| formula | symmetry | case | functional | remark | result | experiment |
|---|---|---|---|---|---|---|
| rock-salt CrN | Fm-3m | - | r2SCAN+rVV10 | not the ground state | volume 9 Å³/atom | volume 8.92 Å³/atom (diffraction) |
| ordered Hf0.25Ti0.75O2 | No. 8 | under biaxial strain of -0.5% in the (100) plane | GFN1-xTB (tight binding) | - | energy relative to the unstrained cell 0.302 meV/atom; mean in-plane stress, positive in tension -0.870 GPa | - |
| IrO2 | P42/mnm | +1% uniaxial strain along [001] | SCAN | - | density of states within about 0.2 eV of the Fermi level 0.469 states/eV per atom; energy relative to the unstrained cell 1.854 meV/atom; uniaxial stress, positive in tension 5.499 GPa | - |
| BiSbBr6 | - | isolated sheet | PBE+D3(BJ) | - | formation energy -0.8 eV/atom | - |
| LaGe2 | No. 139 | - | PBE | - | calculated band gap 0.0 eV | LaGe2 (phase not stated): band gap 0 eV (a metal, no gap) |
| MnCoB2 | No. 31 | - | PBEsol | - | formation energy -0.5 eV/atom | - |
| ordered Zr0.25Ti0.75Si | No. 6 | under biaxial strain of +1% in the (100) plane | PBEsol | - | lattice constant a 8.264 Å; lattice constant b 3.700 Å; lattice constant c 8.398 Å; density 4.654 g/cm³; mean distance to the nearest neighbour 2.509 Å; shortest distance from Si to its first shell of neighbours 2.404 Å | - |
| pyrochlore Os2Hg2O7 | - | - | PBE | - | density of states within about 0.4 eV of the Fermi level 0.560 states/eV per atom | - |
| rock salt HgTe | - | at 0.5 gigapascals | MS2 | - | volume 27 Å³/atom | HgTe (F-43m) at ambient pressure: volume 33.50 Å³/atom (diffraction) |
| ordered InSe0.75S0.25 | No. 156 | ordered P3m1 structure with 0% unlike-atom pairs | PBE+D3(BJ) | - | hole mass (harmonic mean over directions) 0.139 m_e; energy relative to the P3m1 order with 17% unlike pairs -0.285 meV/atom | - |
| ordered Sn0.25Ge0.375Si0.375 | No. 8 | - | GFN1-xTB (tight binding) | - | bulk modulus 68 GPa | - |
| Co3NiC2 | Pm | - | SevenNet-0 (machine-learned potential) | without LO-TO splitting | highest zone-center phonon frequency 616 cm-1 | - |